According to HSE06, Mg3ZrPd4 (P4/mmm) has a density of states within about 0.2 eV of the Fermi level of 0.429 states/eV per atom. According to PBEsol+D3(BJ), CsNaAg2Se2 (P-3m1) has a calculated smallest direct gap of 0.263 eV. According to r2SCAN, tetragonal CaGa2Se4 (I422) has a formation energy of -1.14 eV/atom. According to HSE06, Mg2Au2Al (C2/m) has a calculated band gap of 0.00 eV. According to PBEsol, cubic VPt3 (Pm-3m) (remark: doubtful) has a net magnetic moment of 0.31 μB/atom. In experiments on VPt3 (Pm-3m), the saturation moment per atom is 0.025 μB (4.2 K, high-field magnetization to 150 kOe). At the PBEsol level, tetragonal ScYPt2 (P4/mmm) shows an elastic constant C13 of 114.8 GPa, an elastic constant C33 of 193.1 GPa, an elastic constant C44 of 45.82 GPa, a Drude plasma energy (mean over directions) of 6.468 eV, a Drude plasma energy (in the basal plane) of 6.496 eV and a Drude plasma energy (along c) of 6.413 eV. At the r2SCAN level, double perovskite Ba2ScNbO6 shows a density of 6.041 g/cm³, a mean distance to the nearest neighbour of 2.195 Å, a lattice constant a of 8.238 Å and a mean distance from the Sc site to its 6 nearest neighbours of 2.119 Å. Measurements on Ba2ScNbO6 (Fm-3m) find a = 8.234 Å (X-ray powder diffraction). According to LDA, tetragonal CsAgCl2 (P4/nmm) has a formation energy of -1.49 eV/atom. At the HSE06 level, ScYN2 (P2/m) shows a calculated band gap of 1.01 eV. According to PBEsol, Cs2TaOBrCl4 (I4mm) has a mean electron effective mass of 1.64 m_e. According to rVV10, orthorhombic ZnAsI (Cmcm) has a lowest optical phonon at the zone centre (negative if imaginary) of 27.01 cm⁻¹. According to PBEsol, tetragonal NaLiTe (P42/mmc) has a hole mass (harmonic mean over directions) of 0.558 m_e, a shear modulus (Hill average) of 11.18 GPa, a Young's modulus (Hill average) of 28.95 GPa, an elastic constant C11 of 41.51 GPa and an elastic constant C12 of 13.55 GPa.